Crystal & Symmetry & Case & expt. & Functional & Remark & Result \\
\hline
Zn₃LaSi₂ & P6/mmm & initial structure: P63/m & - & rev-vdW-DF2 & - & density of states within about 0.4 eV of the Fermi level 0.468 states/eV per atom \\
ordered Mg₀.₂₅Zn₀.₇₅O & P3m1 & uniaxial [0001] strain of +4.5%, laterally clamped & - & rigid-ion Morse (force field) & - & energy relative to the unstrained cell 12.45 meV/atom; uniaxial stress, positive in tension 7.617 GPa \\
InMo₆S₈ Chevrel phase & - & - & - & RPBE & - & density of states within about 0.4 eV of the Fermi level 0.509 states/eV per atom \\
Al3As2Sb & P3m1 & - & - & r²SCAN & - & bulk modulus 68 GPa \\
HfTaAlC & P-3m1 & - & - & PBE & - & density of states within about 0.2 eV of the Fermi level 0.303 states/eV per atom \\
Ru₂LaKO₆ & Amm2 & - & - & PBE & - & volume 12.5 Å³ per atom \\
zinc metavanadate & C2 & - & ZnV2O6 (C2/m): band gap = 2.09 eV (powder, diffuse reflectance) & PBE0 & doubtful: this method may have relaxed the cell to another structure than the given one & calculated band gap 4.79 eV \\
CdKSb & P4/nmm & - & - & PBEsol & - & volume 31.2 Å³ per atom \\
ordered Ge₀.₂₅Si₀.₇₅ & P3m1 & (0001)-plane biaxial strain: -1.5% & Ge0.25Si0.75 (diamond-type random alloy, Fd-3m): highest zone-centre phonon = 502 cm⁻¹ (film, 300 K, Raman scattering) & r²SCAN & without LO-TO splitting & highest zone-center phonon frequency 515 cm⁻¹ \\
ordered SnS₀.₅Se₀.₅ & - & 2D form & - & PBE & doubtful: the k-points may have missed a band edge, or a crossing of bands & electron affinity 3.15 eV \\
zinc-blende CdS & F-43m & - & band gap = 2.42 eV (sphalerite, 298 K) & GW (G0W0@PBE) & - & calculated smallest direct gap 1.998 eV \\
B20 CoSi & P213 & +2.4% biaxial strain in the (111) plane, other dimensions held & - & PET-OMat-S+D3(BJ) (machine-learned potential) & - & energy relative to the unstrained cell 19.86 meV/atom; mean in-plane stress, positive in tension 11.88 GPa \\
sodium plumbite & C2/c & at the lattice parameters of Ag₂PbO₂ & - & HSE03 & - & calculated smallest direct gap 2.509 eV \\
WTaS4 & P-3m1 & - & - & PBE+D3(BJ) & - & volume 18.1 Å³ per atom \\
Cd2AsBr & P3m1 & - & - & PBE & - & volume 33.3 Å³ per atom \\
B3P2Sb & P3m1 & - & - & PET-OMat-S (machine-learned potential) & - & formation energy 0.00 eV per atom \\